Task: estimate the r2SCAN+rVV10 result for Ag3SF in C2/c.
Answer: volume 16.5 Å³/atom

Task: estimate the DFT (r2SCAN) result for Co17Ag20GaGe3 in P-3.
Answer: volume 14.4 Å³/atom

Q: What does DFT (r2SCAN) give for Li2PdAu in Fm-3m?
A: The shear modulus is 21 GPa and the Young's modulus is 57 GPa.

Q: What does DFT (r2SCAN) give for Ba4Al6O12(O2) in I-42m?
A: The electronic permittivity by r2SCAN is 2.65.

Q: What does DFT (r2SCAN) give for MnP-type platinum monogermanide?
A: The formation energy is -0.47 eV/atom.
As measured, it has a formation enthalpy of -90.79 kJ/mol (direct synthesis calorimetry).

Task: estimate the DFT (r2SCAN) result for Sr6O5(O2) in P4/nmm.
Answer: volume 16.5 Å³/atom

Task: estimate the hybrid DFT (HSE06) result for RbNa2LiSc4O8 in R-3m.
Answer: calculated least direct gap 5.77 eV, calculated band gap with spin-orbit coupling 5.11 eV, density 3.86 g/cm³ and energy above competing phases 24 meV/atom

Task: estimate the DFT (r2SCAN) result for the (1 0 5) Ac3GeSe2 surface in Immm.
Answer: surface energy 0.64 J/m2